Computed values

LaNi2Ge2 (No. 139), +1% [001] uniaxial strain | PET-OMat-S (machine-learned potential) | lowest zone-center optical phonon frequency (negative if imaginary): 58.49 cm-1
chalcopyrite AgGaSe2, -1.2% biaxial strain parallel to (001) | PBEsol | V/N: 24 A^3/atom; vs observed: unstrained AgGaSe2 (I-42d): volume 24.42 Å³/atom (diffraction)
CdZnSe2 (P3m1), +3% shear strain between [1-100] and [0001] | HSE06@PBE | calculated E_g^dir: 1.596 eV; vs observed: unstrained CdZnSe2 (alloy, F-43m): band gap 2.1 eV (experimental value quoted from Adachi's 2009 compilation)
SnBiF (No. 187), lattice parameters set to SnSbF values | PBEsol | mean nearest-neighbour (NN) spacing: 2.773 Å | mean distance between the bismuth site and the 14 closest atoms: 3.156 Å
Ba3ZrNb2O9 (No. 65) | PBE | density of states within about 0.4 eV of the Fermi energy: 0.209 states/eV per atom
HfSn3O8 (No. 115), at 8 gigapascals | PBE | cell length a: 3.558 Å | c lattice constant: 10.62 Å | crystal density: 8.187 g/cm3 | mean nearest-neighbour (NN) spacing: 2.040 Å | shortest O–X distance (X in the first shell): 2.030 Å | longest O bond length in the first coordination shell: 2.047 Å
Sn3C2Ge (P3m1) | SCAN (remark: doubtful: it includes the strain energy of another functional's geometry) | formation enthalpy: 0.8 eV atom⁻¹
FeCoSn2 (No. 10) | PBE | density of states within about 0.4 eV of the Fermi energy: 0.884 states/eV per atom | electron spin polarization in an energy window around E_F: -41.45 % | largest on-site spin moment: 1.610 Bohr magnetons
Ba2PbTiO6 (No. 225) | LDA | V/N: 14 A^3/atom
alpha-quartz-type BPO4, (0001) plane strained biaxially by +3%, remaining dimensions unchanged | BLYP+D3 | calculated E_g^dir: 7.254 eV
MgCo2O4 (No. 59) | PBEsol (remark: doubtful: it includes the strain energy of another functional's geometry) | formation enthalpy: -1.5 eV atom⁻¹
α-LiAlO2, -1% biaxial strain parallel to (0001) | PET-OMat-S (machine-learned potential) | lowest zone-center optical phonon frequency (negative if imaginary): 241.0 cm-1
CdCl2-type NiCl2 (R-3m) | PBE0 | net magnetization: 0.7 μB per atom
Ti3Nb2Cr3N8 (Pm) | r²SCAN (remark: doubtful: it includes the strain energy of another functional's geometry) | formation enthalpy: -1.3 eV atom⁻¹
Hf3SiO8 (No. 38) | PBEsol | electron effective mass m*: 0.75 m_e
ReSeTe, ultrathin sheet | PBEsol (remark: doubtful) | work function φ: 4.1 eV
hexagonal La2O3, -1.5% biaxial strain parallel to (0001) | HSE06@PBE | calculated E_g^dir: 5.817 eV; vs observed: La2O3 (C-form, Ia-3): optical gap 5.6 eV (film, onset of strong absorption, UV absorption edge)
SnSi3Ge4 (No. 215), +2% biaxial strain parallel to (001) | r²SCAN | calculated bandgap energy: 0.3 eV
PdRhCo4Pt2 (No. 10) | PBEsol | formation enthalpy: 0.0 eV atom⁻¹
NaFeAs (No. 129), -3% biaxial strain parallel to (001) | PW91 (remark: doubtful) | density of states within about 0.2 eV of the Fermi energy: 0.577 states/eV per atom
beta-Ge3N4, +1% biaxial strain parallel to (0001) | PET-OMat-S (machine-learned potential) | elastic strain energy: 3.049 meV atom⁻¹ | direction-averaged in-plane stress σ_ip (positive for tension): 3.784 GPa
GeSi3O8 (No. 150) | PBEsol | configurational energy (P3 ordering taken as zero): 0.045 meV atom⁻¹
Ta2Si (No. 140), (100) plane strained biaxially by +3%, remaining dimensions unchanged | PBEsol | mean nearest-neighbour (NN) spacing: 2.642 Å | shortest Si–X distance (X in the first shell): 2.594 Å | longest Si bond length in the first coordination shell: 2.671 Å
VCl3, ultrathin sheet, biaxial in-plane strain ε = +1.2% | BLYP | net magnetization: 0.5 μB per atom